Simulation summary

Q: What does r²SCAN give for CaTe<sub>2</sub>O<sub>5</sub> (Pbcn)?
A: The volume is 17.5 Å³ per atom.
In the lab, CaTe2O5 (P21/c) shows a volume of 16.87 Å³/atom (293 K, diffraction).

Task: estimate the r2SCAN+rVV10 result for IrIn<sub>2</sub>O<sub>6</sub> (P4<sub>2</sub>/mnm).
Answer: volume 12.2 Å³ per atom

Q: What does r2SCAN+rVV10 give for CaBa<sub>2</sub>As<sub>2</sub> (P2<sub>1</sub>/c)?
A: The volume is 35.2 Å³ per atom.

Q: What does r²SCAN give for Al<sub>3</sub>Ni<sub>4</sub>Ce<sub>2</sub> (Cmce)?
A: The volume is 15.9 Å³ per atom.

Q: What does HSE06+D3 give for La<sub>2</sub>TeS<sub>2</sub> (Pnma)?
A: The volume is 26.3 Å³ per atom.

Task: estimate the GGA-PBEsol result for SnAlPt (F-43m).
Answer: volume 19.4 Å³ per atom

Q: What does r²SCAN give for KBiO<sub>3</sub> (potassium bismuthate) (R-3)?
A: The volume is 17.1 Å³ per atom.

Task: estimate the HSE result for AlTiAsO6 (P321).
Answer: volume 9.3 Å³ per atom

Task: estimate the r²SCAN result for MoOsC (P63mc).
Answer: volume 11.7 Å³ per atom

Q: What does r²SCAN give for CoYLa (Immm)?
A: The volume is 27.2 Å³ per atom.

Q: What does r²SCAN give for V<sub>12</sub>O<sub>19</sub> (P2)?
A: The volume is 10.8 Å³ per atom.

Q: What does r²SCAN give for WZr<sub>15</sub>N<sub>16</sub> (P-6m2)?
A: The volume is 11.9 Å³ per atom.

Q: What does r2SCAN+rVV10 give for Ba2AlSe3 (R-3c)?
A: The volume is 32.2 Å³ per atom.

Q: What does r2SCAN+U+rVV10 give for AlMn<sub>3</sub>I<sub>7</sub> (R-3)?
A: The volume is 37.3 Å³ per atom.

Task: estimate the r2SCAN+U result for Co<sub>3</sub>BiO<sub>6</sub> (C2/m) (NM calculation).
Answer: volume 11.3 Å³ per atom

Q: What does r2SCAN+rVV10 give for Sc<sub>4</sub>TeSe<sub>2</sub> (Cmcm)?
A: The volume is 22.0 Å³ per atom.

Task: estimate the r²SCAN result for AgNpO4 (P21/c).
Answer: volume 13.8 Å³ per atom

Task: estimate the r2SCAN+rVV10 result for W<sub>7</sub>Bi<sub>8</sub>Se<sub>12</sub>S<sub>14</sub> (P3).
Answer: volume 24.7 Å³ per atom

Task: estimate the r²SCAN result for FePd (iron palladium) (P-3m1).
Answer: volume 13.7 Å³ per atom

Q: What does r²SCAN give for NiY<sub>3</sub>Sb<sub>3</sub> (P-3m1)?
A: The volume is 26.1 Å³ per atom.

Q: What does GGA-PBEsol give for SnPdTi<sub>2</sub> (Fm-3m)?
A: The volume is 17.0 Å³ per atom.

Task: estimate the r²SCAN result for α-copper gallium oxide.
Answer: volume 10.9 Å³ per atom
In the lab, it shows a volume of 11.32 Å³/atom (diffraction).

Task: estimate the r²SCAN result for Pt<sub>26</sub>La<sub>9</sub>B<sub>10</sub> (I4/mmm).
Answer: volume 16.7 Å³ per atom

Q: What does r2SCANh give for AuLa<sub>2</sub>Rb<sub>3</sub>S<sub>4</sub> (P2<sub>1</sub>/c)?
A: The volume is 32.4 Å³ per atom.